According to PBEsol, CaMg2Bi2 (space group P-3m1) (-1.5% [11-20] uniaxial strain) (remark: without LO-TO splitting) has a top zone-centre optical mode of 235 cm^-1.

According to PBEsol, SiO2 (space group P6422) (+3% biaxial strain in the (0001) plane) has a volume per atom of 14 Å³ per atom. In experiments on unstrained SiO2 (P6222), the volume is 13.23 Å³/atom (diffraction).

At the HSE06@PBE level, Ta3NbN4O4 (space group Cm) ((100) biaxial strain, ε = -3%) shows a calculated minimum vertical band gap of 3.634 eV.

At the PET-MAD-S 1.6+D3(BJ) (machine-learned potential) level, GaAl3As3P (space group R3m) shows a bulk modulus of 72 GPa.